Calculated properties

Nb3WB4 [Cm, #8]; DFT-r2SCAN; density 9.461 g/cm³; mean distance to the nearest neighbour 2.127 Å; lattice constant a 6.517 Å; lattice constant b 6.292 Å; lattice constant c 4.627 Å; β of the conventional cell 110.6 °
Ti4ZrN4 [I4/m, #87]; DFT-PBEsol; density 5.766 g/cm³; mean distance to the nearest neighbour 2.060 Å; lattice constant a 6.823 Å; lattice constant c 4.191 Å; mean distance from the Ti site to its 5 nearest neighbours 2.097 Å
RbAsSe3 [Immm, #71]; DFT-HSE06; density 3.793 g/cm³; mean distance to the nearest neighbour 2.580 Å; lattice constant a 7.533 Å; lattice constant b 9.151 Å; lattice constant c 10.09 Å; mean distance from As to its 4 nearest neighbours 2.328 Å
FePtNi10 [C2/m, #12]; DFT-r2SCAN; density 10.43 g/cm³; mean distance to the nearest neighbour 2.466 Å; lattice constant a 7.105 Å; lattice constant b 7.098 Å; lattice constant c 5.581 Å; β of the conventional cell 108.6 °
MgS [P4_2/mnm, #136]; DFT-HSE06; density 1.976 g/cm³; mean distance to the nearest neighbour 2.432 Å; lattice constant a 6.832 Å; lattice constant c 4.059 Å; mean distance from the S site to its 4 nearest neighbours 2.451 Å [experiment: MgS (cubic, Fm-3m): density 2.68 g/cm³ (theoretical density)]
AgTlTe [P4/nmm, #129]; DFT-r2SCAN; density 8.194 g/cm³; mean distance to the nearest neighbour 3.100 Å; lattice constant a 4.699 Å; lattice constant c 8.073 Å; shortest distance from Ag to another atom 2.920 Å
InGa3S2Se4 [P1, #1]; DFT-HSE06; density 4.530 g/cm³; mean distance to the nearest neighbour 2.328 Å; lattice constant a 6.760 Å; lattice constant b 6.766 Å; lattice constant c 6.884 Å; mean distance from Ga to its 4 nearest neighbours 2.399 Å
PtCuAgSb [F-43m, #216]; DFT-r2SCAN; density 11.97 g/cm³; mean distance to the nearest neighbour 2.802 Å; lattice constant a 6.471 Å; mean distance from the Cu site to its 8 nearest neighbours 2.802 Å
Ba2Ir2Zn [R-3m]; DFT-r2SCAN; density 7.185 g/cm³; mean distance to the nearest neighbour 2.683 Å; lattice constant a 4.496 Å; lattice constant c 28.69 Å; mean distance from the Ir site to its 7 nearest neighbours 2.635 Å
Fe3MgSn2 [P6/mmm, #191]; DFT-PBEsol; density 7.005 g/cm³; mean distance to the nearest neighbour 2.617 Å; lattice constant a 5.221 Å; lattice constant c 4.310 Å; mean distance from the Mg site to its 6 nearest neighbours 2.611 Å
Rb3TlSi2Se6 [P1, #1]; DFT-r2SCAN; density 4.135 g/cm³; mean distance to the nearest neighbour 2.613 Å; lattice constant a 7.104 Å; lattice constant b 7.701 Å; lattice constant c 8.963 Å; mean distance from Tl to its 8 nearest neighbours 3.531 Å
ZrVW4 [F-43m, #216]; DFT-r2SCAN; density 13.89 g/cm³; mean distance to the nearest neighbour 2.796 Å; lattice constant a 7.486 Å; mean distance from the V site to its 16 nearest neighbours 3.138 Å
Mo2Al [P6_3/mmc, #194]; DFT-r2SCAN; density 7.947 g/cm³; mean distance to the nearest neighbour 2.598 Å; lattice constant a 4.509 Å; lattice constant c 5.196 Å; mean distance from the Mo site to its first shell of neighbours 2.823 Å
RbSnInF6 [P1]; DFT-PBEsol; density 4.408 g/cm³; mean distance to the nearest neighbour 2.170 Å; lattice constant b 5.967 Å; lattice constant c 6.001 Å; mean distance from the In site to its 6 nearest neighbours 2.094 Å
AlRhPdZn [F-43m, #216]; DFT-r2SCAN; density 9.223 g/cm³; mean distance to the nearest neighbour 2.603 Å; lattice constant a 6.012 Å; mean distance from the Al site to its 8 nearest neighbours 2.603 Å
Pb2BiNbO6 [C2/m, #12]; DFT-HSE06; density 9.008 g/cm³; mean distance to the nearest neighbour 2.119 Å; lattice constant a 10.05 Å; lattice constant b 5.874 Å; lattice constant c 6.132 Å; β of the conventional cell 124.2 °
Cu3CdZn2O6 [P3m1, #156]; DFT-PBEsol; density 6.097 g/cm³; mean distance to the nearest neighbour 1.960 Å; lattice constant a 3.212 Å; lattice constant c 16.16 Å; mean distance from the Cu site to its 4 nearest neighbours 1.951 Å
La5Al [Cmmm, #65]; DFT-r2SCAN; density 6.056 g/cm³; mean distance to the nearest neighbour 3.485 Å; lattice constant a 4.996 Å; lattice constant c 4.952 Å; mean distance from the Al site to its 12 nearest neighbours 3.539 Å
LiBeZrAu [F-43m, #216]; DFT-r2SCAN; density 8.265 g/cm³; mean distance to the nearest neighbour 2.707 Å; lattice constant a 6.252 Å; mean distance from the Be site to its 8 nearest neighbours 2.707 Å
Sb2CrO2S3 [I4/mmm, #139]; DFT-r2SCAN; density 5.487 g/cm³; mean distance to the nearest neighbour 2.314 Å; lattice constant a 3.610 Å; lattice constant c 19.68 Å; mean distance from the S site to its first shell of neighbours 2.486 Å
LiH3S2 [C2/m, #12]; HSE06+D3; density 1.248 g/cm³; mean distance to the nearest neighbour 1.533 Å; lattice constant a 9.536 Å; lattice constant b 10.37 Å; lattice constant c 4.211 Å; β of the conventional cell 108.6 °
Nb4InAlC2 [P-6m2]; DFT-r2SCAN; density 7.351 g/cm³; mean distance to the nearest neighbour 2.378 Å; lattice constant a 3.140 Å; lattice constant c 14.22 Å; mean distance from the Al site to its 12 nearest neighbours 3.005 Å
TiIrNiGe [I-4m2]; DFT-r2SCAN; density 11.42 g/cm³; mean distance to the nearest neighbour 2.655 Å; lattice constant a 3.837 Å; lattice constant c 7.339 Å; mean distance from the Ni site to its 12 nearest neighbours 2.674 Å
CsSr2O6I [R-3, #148]; DFT-r2SCAN; density 4.935 g/cm³; mean distance to the nearest neighbour 2.113 Å; lattice constant a 6.449 Å; lattice constant c 14.89 Å; mean distance from the Cs site to its 6 nearest neighbours 3.025 Å
akimotoite (MgSiO3); DFT-PBEsol; density 3.773 g/cm³; mean distance to the nearest neighbour 1.818 Å; lattice constant a 4.748 Å; lattice constant c 13.58 Å; mean distance from the Si site to its 6 nearest neighbours 1.803 Å [experiment: density 3.81 g/cm³ (ilmenite, from X-ray cell), a = 4.729, c = 13.561 Å (single crystal, single-crystal X-ray diffraction)]
Ca2GeO4 [Ama2, #40]; DFT-r2SCAN; density 3.857 g/cm³; mean distance to the nearest neighbour 1.898 Å; lattice constant a 7.644 Å; lattice constant b 8.578 Å; lattice constant c 5.693 Å [experiment: Ca2GeO4 (γ, olivine type, Pnma): density 3.53 g/cm³]
Nb2Ti2C3 [R3m]; DFT-r2SCAN; density 6.266 g/cm³; mean distance to the nearest neighbour 2.141 Å; lattice constant a 3.134 Å; lattice constant c 29.69 Å; mean distance from the Ti site to its first shell of neighbours 2.176 Å
TaTiCN [P-6m2, #187]; DFT-r2SCAN; density 9.861 g/cm³; mean distance to the nearest neighbour 2.199 Å; lattice constant a 2.981 Å; lattice constant c 11.15 Å; mean distance from the Ti site to its 6 nearest neighbours 2.204 Å
Pb2Zn3Se4Te [R3m, #160]; DFT-r2SCAN; density 6.034 g/cm³; mean distance to the nearest neighbour 2.620 Å; lattice constant a 4.111 Å; lattice constant c 59.46 Å; mean distance from the Pb site to its 4 nearest neighbours 3.033 Å
Cs2WO2S2 [C2/c]; DFT-HSE06; density 4.210 g/cm³; mean distance to the nearest neighbour 2.280 Å; lattice constant a 12.40 Å; lattice constant b 7.726 Å; lattice constant c 10.73 Å; β of the conventional cell 123.1 °
YAlN2 [P2/m, #10]; DFT-PBEsol; density 5.180 g/cm³; mean distance to the nearest neighbour 2.159 Å; lattice constant a 5.564 Å; lattice constant b 3.184 Å; lattice constant c 7.813 Å; β of the conventional cell 90.80 °
Na4Sn2Se3STe2 [P1, #1]; DFT-PBEsol; density 3.511 g/cm³; mean distance to the nearest neighbour 2.606 Å; lattice constant a 7.310 Å; lattice constant b 7.848 Å; lattice constant c 7.935 Å; mean distance from the Na site to its 4 nearest neighbours 2.909 Å